According to DFT-PBE, Cs2CaSnBr6 [P4/mmm] (at 2 GPa) has a volume per atom of 37 Å3/atom.

At the PET-MAD-S 1.6 (machine-learned potential) level, HfZr₂TiO₈ [P4̄m2] (at 8 GPa) shows a volume per atom of 10 Å3/atom.

At the DFT-PBEsol level, NaCrWS₄ [P2/m] shows a volume per atom of 19 Å3/atom.

According to PET-OMat-S (machine-learned potential), CuCo₂CrO₄ [C2/m] (+1% biaxial strain in the (001) plane) has a volume per atom of 11 Å3/atom.

At the MACE-MPA-0 (machine-learned potential) level, Hf₃SiGe₂O₁₂ [P2] shows a volume per atom of 19 Å3/atom.

At the DFT-PBE level, NaAgPdH₄ [P4₂/mmc] shows a volume per atom of 12 Å3/atom.

At the PET-OMAD-S (machine-learned potential) level, BaCuTiO₄ [I4mm] (at 8 GPa) shows a volume per atom of 12 Å3/atom.

According to DFT (LDA), BN [P-6m2] (+3% uniaxial strain along [11-20]) has a volume per atom of 9 Å3/atom. When unstrained BN (F-43m) is measured, the volume is 5.91 Å³/atom (diffraction).

According to PET-OMat-S (machine-learned potential), antiperovskite Y₃InC (+2.4% biaxial strain in the (110) plane) has a volume per atom of 25 Å3/atom.

According to MACE-MPA-0 (machine-learned potential), Sr₂HfNbO₆ [I4/m] has a volume per atom of 14 Å3/atom.

At the PET-MAD-S 1.6+D3(BJ) (machine-learned potential) level, WMo₃S₂Se₆ [Cm] (-1.5% biaxial strain in the (100) plane) shows a volume per atom of 20 Å3/atom.

At the DFT-r2SCAN level, Zn₄SSe₂Te [P3m1] shows a volume per atom of 23 Å3/atom.

At the MACE-MPA-0 (machine-learned potential) level, BaMg2Sb2 [P-3m1] shows a volume per atom of 33 Å3/atom. Experiment gives it a volume of 31.92 Å³/atom (diffraction).

At the DFT-PBEsol level, ThB₁₂ [Fm3̄m] (at 2.5 GPa) shows a volume per atom of 8 Å3/atom.

According to rev-vdW-DF2, 2H-MoSe₂ (at 1 GPa) has a volume per atom of 20 Å3/atom.

At the DFT-r2SCAN level, Ge₂STe [P4/mmm] shows a volume per atom of 23 Å3/atom.

At the DFT-PBEsol level, half-Heusler NiMnSb [F4̄3m] (at 15 GPa) shows a volume per atom of 15 Å3/atom. As measured, NiMnSb (F-43m) at ambient pressure has a volume of 17.16 Å³/atom (diffraction).

At the DFT-PBE level, Tb₂Ni₃Zn₄Ga₅ [Cmcm] shows a volume per atom of 16 Å3/atom.

At the DFT-PBE level, B2 LiAu shows a volume per atom of 15 Å3/atom.

At the Stillinger-Weber (force field) level, Cd₃SSeTe [P3m1] (+1.5% biaxial strain in the (0001) plane) shows a volume per atom of 29 Å3/atom.

According to PET-OMAD-S (machine-learned potential), Ca₂SeTe [R3̄m] (-3% biaxial strain in the (10-10) plane) has a volume per atom of 27 Å3/atom.

According to PBE+D3(BJ), hcp Mg (+1.5% biaxial strain in the (10-10) plane) has a volume per atom of 22 Å3/atom. As measured, unstrained Mg (P63/mmc) has a volume of 23.79 Å³/atom (diffraction).

At the MACE-MPA-0 (machine-learned potential) level, α-Ga₂O₃ [R3̄c] shows a volume per atom of 10 Å3/atom. Measurements on Ga2O3 (C2/m) find a volume of 10.44 Å³/atom (273 K, diffraction).

At the DFT-PBE level, In₂GeSiO₇ [Cm] shows a volume per atom of 13 Å3/atom.

According to vdW-DF, α-LiBi has a volume per atom of 26 Å3/atom.

At the DFT (LDA) level, YGaPSb [Pmm2] shows a volume per atom of 28 Å3/atom.

At the MACE-MPA-0 (machine-learned potential) level, Sr2RuNbO6 [P4/mmm] (+1% uniaxial strain along [110]) shows a volume per atom of 13 Å3/atom.

At the PET-MAD-S 1.6 (machine-learned potential) level, Ba₃ZrTi₂O₉ [Cmm2] (+1.6% biaxial strain in the (100) plane) shows a volume per atom of 14 Å3/atom.

According to PET-MAD-S 1.6 (machine-learned potential), TiGeO₄ [Cmmm] has a volume per atom of 10 Å3/atom.

At the PBE+D3(BJ) level, Sn3SSe5 [P3m1] (-1.5% uniaxial strain along [0001]) shows a volume per atom of 25 Å3/atom.

At the LAK level, HfNb₆N₇ [R3̄m] shows a volume per atom of 11 Å3/atom.

According to PET-OMat-S (machine-learned potential), Ti3ZrSi4 [Pmmm] has a volume per atom of 16 Å3/atom.